Simulation summary

Calculations on PbAu₃Ba₂ (Pmm2, orthorhombic) with PET-MAD-S 1.6 (machine-learned potential) yield a lowest optical phonon at the zone centre (negative if imaginary) of 37.15 cm⁻¹. With r²SCAN+rVV10, we obtain for CrB-type AlHf a calculated band gap of 0.00 eV. With r2SCAN meta-GGA, we obtain for Ag2Au2SnPbO4 (C2) a mean electron mass of 0.44 electron masses. With rigid-ion Morse (force field), we obtain for magnesium orthosilicate (Fd-3m, cubic) (-1.2% biaxial strain in the (001) plane) an energy relative to the unstrained cell of 2.904 meV/atom and a mean in-plane stress, positive in tension of -4.101 GPa. With DFT-LDA, we obtain for niobium disilicide (Cmcm, orthorhombic) a volume of 14.6 Å³ per atom. In the lab, NbSi2 (P6222) shows a volume of 14.60 Å³/atom (diffraction). Calculations on Ta2MoN3 (R32) (-1% uniaxial strain along [0001]) with rev-vdW-DF2 yield a volume of 10.5 Å³ per atom. With TM, we obtain for GaTa₂B (R3m, rhombohedral) a density of states within about 0.2 eV of the Fermi level of 0.305 states/eV per atom and a mean Fermi velocity of 5.125 10⁵ m/s. Calculations on ZnCd3SSe2Te (P1) with TPSSh (remark: doubtful: it includes the strain energy of another functional's geometry) yield an energy of mixing from Zn4SSe2Te and Cd4SSe2Te in the I-4 structure of 4.322 meV/atom. Calculations on GaCuRh₂ (Fm-3m, cubic) with HSE06 hybrid DFT (remark: doubtful: it includes the strain energy of another functional's geometry) yield an energy of formation of -0.52 eV per atom. Calculations on Zn₃SeC₃ (P-6m2, hexagonal) with optB88-vdW yield an energy of formation of 0.68 eV per atom. With r2SCAN meta-GGA, we obtain for In₄Cu₂Ni (R-3m, rhombohedral) (on the lattice of NiAu2In4) (remark: without LO-TO splitting) a top optical phonon of 187 cm⁻¹. Calculations on Ta₂ZrC (Cmmm, orthorhombic) (+1% biaxial strain in the (001) plane) with r2SCAN meta-GGA yield a volume of 16.5 Å³ per atom. Calculations on AlZn₂Ba₂ (Immm, orthorhombic) with HSE06 hybrid DFT yield an energy of formation of -0.21 eV per atom. Calculations on TlGaSSe (R3m) with MGGAC yield a hole mass (harmonic mean over directions) of 0.372 m_e. Calculations on InAuAg₃La (R3m, rhombohedral) with TASK (remark: doubtful: the gap is so narrow that the bands may be crossed or inverted) yield a calculated band gap of 0.12 eV. With BEEF-vdW, we obtain for ordered K₂NaAs₀.₅P₀.₅ (P-6m2, hexagonal) an energy of formation of -0.33 eV per atom. Calculations on BiLi₂Rb₄Sb (Amm2, orthorhombic) (+1.5% uniaxial strain along [001]) with HSE06 hybrid DFT yield a calculated smallest direct gap of 1.200 eV, an energy relative to the unstrained cell of 0.450 meV/atom and a uniaxial stress, positive in tension of 0.236 GPa. With HSEsol, we obtain for ordered Ge₀.₁₂₅Si₀.₈₇₅ (P-4m2, tetragonal) (-4.5% uniaxial strain along [001]) a calculated band gap of 0.35 eV. With DFT (PBEsol), we obtain for K₂CsF₃ (P-3m1, trigonal) (remark: doubtful) a hole mass (harmonic mean over directions) of 4.339 m_e. Calculations on potassium hexafluorotitanate (Fm-3m, cubic) with DFT (PBEsol) yield an energy of formation of -3.26 eV per atom. Calculations on TiRu5 (Cmmm) with r2SCAN meta-GGA (remark: without LO-TO splitting) yield a top optical phonon of 249 cm⁻¹. With PET-OMat-S (machine-learned potential), we obtain for GaAu₂Mn (Fm-3m, cubic) (remark: without LO-TO splitting) a top optical phonon of 157 cm⁻¹. With DFT (PBEsol), we obtain for AlZn₃ (C2/m, monoclinic) (-2% biaxial strain in the (010) plane) (remark: doubtful: the k-mesh, or the interpolation on it, may be too coarse) a volume of 14.7 Å³ per atom. Calculations on BiIn₂RbI₆ (R3, rhombohedral) with HISS yield an elastic Debye temperature of 58.59 K.